DFT results

crystal	space group	case	measured	method	remark	result
ordered GaAs0.75P0.25	P-43m	-	GaAs0.75P0.25 (alloy, F-43m): band gap 1.72 eV (film, photoluminescence)	DFT-HSE06	-	theoretical band gap 1.37 eV
cesium silver sulfide Cs5AgS3	P-62m	-	-	PET-OMAD-S+D3(BJ) (machine-learned potential)	-	volume 35.4 Å³/atom
IrRh2Al3 intermetallic	C2/m	-	-	DFT-PBE	doubtful	density of states within about 0.4 eV of the Fermi level 0.283 states/eV per atom
magnesium silver copper antimonide Mg2AgCuSb2	R3m	-	-	DFT-PBE	-	lattice constant a 4.533 Å; lattice constant c 22.26 Å
β-gallium(II) sulfide	-	two-dimensional structure, 1 layer	-	DFT-r2SCAN	doubtful: it includes the strain energy of another functional's geometry	formation energy -0.77 eV/atom
(010)-oriented orthorhombic tungsten diphosphide surface	-	5.6 Å film	-	DFT-PBEsol	-	work function 5.05 eV
rutile germanium dioxide	-	neutral interstitial H atom (H_i), 24-atom cell	undoped GeO2 (rutile, P42/mnm): band gap 4.68 eV (10 K, optical absorption)	DFT-PBEsol	-	theoretical widest gap near the Fermi level 1.732 eV; theoretical gap between filled and empty levels 0.000 eV
ordered Si2.5Ge0.5C2	I-4	Sn substituting for Si (Sn_Si) (4-fold site), 1 in 20	-	DFT-PBE	-	lattice constant a 7.325 Å; lattice constant c 4.665 Å; mean distance from the doped site to its 4 nearest neighbours 2.182 Å; change in volume per atom 2.340 %